Calculated properties

Ti<sub>4</sub>VCN<sub>4</sub> in Immm / PET-MAD-S 1.6 (machine-learned potential) / volume 9.5 Å³/atom
AuSn<sub>2</sub>Sb<sub>2</sub> in Aea2 / DFT (PBE) (remark: doubtful) / density of states within about 0.2 eV of the Fermi level 0.475 states/eV per atom
GaAlO<sub>3</sub> in R-3, (10-11) face, 8.1 Å film / DFT (PBEsol) / theoretical band gap 2.76 eV [measured: GaAlO3 (alloy, R-3c): band gap 6.45 eV (film, XPS energy-loss onset)]
B<sub>4</sub>P<sub>3</sub>N in P-43m / SevenNet-l3i5 (machine-learned potential) / volume 10.2 Å³/atom
ZrSnS<sub>4</sub> in P2/m, S-site P (next to 2 Sn and 1 Zr), 6.25% P / DFT (r2SCAN) / net spin moment of the cell 1 μB / largest spin moment on one atom 0.320 μB
Tl<sub>3</sub>Al<sub>3</sub>P<sub>3</sub>SbAs<sub>2</sub> in P31m, neutral vacancy on the As sublattice, 36-atom cell / HSEsol / net spin moment of the cell 1 μB / largest spin moment on one atom 0.053 μB
alpha-stannous oxide, Sn-site Li, 1 in 16 / DFT (LDA) (remark: doubtful: it includes the strain energy of another functional's geometry) / substitution energy -1.04 eV
SnSi<sub>3</sub>H, two-dimensional crystal / HSE03 / theoretical smallest direct gap 1.326 eV
Ta2Mo8Ge3Si3 in C2 / r²SCAN+rVV10 (remark: doubtful: it includes the strain energy of another functional's geometry) / formation energy -0.27 eV/atom
boron nitride in P-6m2, two-dimensional crystal, 1 layer / optB88-vdW / electron affinity 1.48 eV [measured: BN (cubic, F-43m): electron affinity -0.3 eV]
Li<sub>2</sub>AgSn<sub>2</sub>, (001)-oriented film, about 10 Å thick (on the ordered crystal's own axes) / DFT (LDA) (remark: doubtful) / density of states within about 0.2 eV of the Fermi level 0.512 states/eV per atom
InGaS<sub>2</sub> in R3m, two-dimensional crystal, 4 layers / DFT (LDA) (remark: doubtful) / electron affinity 5.66 eV
Al4P2AsSb in Cm, (010) surface, 4.1 Å film / PET-OMAD-S (machine-learned potential) / surface energy 0.66 J/m2
CuPt-ordered InGaAs<sub>2</sub>, In-site Zn, under -1% of biaxial strain in the (0001) plane ({111} on the underlying cubic axes), 25% Zn / PBE+D3 / theoretical gap between filled and empty levels 0.000 eV
Ca<sub>3</sub>Si<sub>5</sub>Ge in R3 / PET-OMat-S (machine-learned potential) / volume 21.8 Å³/atom
Sr<sub>2</sub>ZrRuO<sub>6</sub> in I4/m / DFT (r2SCAN) / density of states within about 0.4 eV of the Fermi level 0.231 states/eV per atom / spin polarisation near the Fermi level -99.22 % / largest spin moment on one atom 1.459 μB